CuAu-type MnRh: calculated and measured properties

Volume
- calculated, PBEsol: 12.69 Å³/atom
- calculated, OFR2: 13.48 Å³/atom
- calculated, r2SCAN+rVV10: 13.66 Å³/atom
- calculated, MACE-MPA-0 (machine-learned potential): 14.15 Å³/atom
- calculated, r2SCAN: 13.82 Å³/atom
- calculated, HSE12: 14.71 Å³/atom
- calculated, LDA: 11.97 Å³/atom
- calculated, HSE06: 14.66 Å³/atom
- calculated, PBE: 13.35 Å³/atom
- lab: 13.75 Å³/atom (diffraction)

Lattice constant c
- calculated, PBEsol: 3.552 Å
- calculated, r2SCAN: 3.026 Å
- lab: 3.56 Å (diffraction)

Lattice constant a
- calculated, r2SCAN: 3.022 Å
- calculated, PBEsol: 2.662 Å
- lab: 2.779 Å (diffraction)